DFT results

formula	symmetry	method	result	experimental value
Ti3SiN2	P6_3/mmc	DFT-r2SCAN	modulus of rigidity (G) 138 GPa; Young's modulus E 342 GPa	-
silver aluminate	Pna2_1	DFT-HSE06	calculated electronic band gap 2.39 eV	band gap 2.83 eV